rVV10 gives carbon diselenide (space group No. 136) (at 2 GPa, starting from the P42/mnm structure) a volume of 25.0 A^3/atom.
EAM (force field) gives CoPt₃ (space group No. 129) a volume of 14.0 A^3/atom. In experiments on CoPt3 (Pm-3m), the volume is 14.06 Å³/atom (diffraction).
MACE-MPA-0+D3(BJ) (machine-learned potential) gives I2Br (space group C2) (+1% uniaxial strain along [100]) a volume of 41.4 A^3/atom.
SevenNet-0 (machine-learned potential) gives Ca₃GeO₅ (space group No. 140) a volume of 13.3 A^3/atom.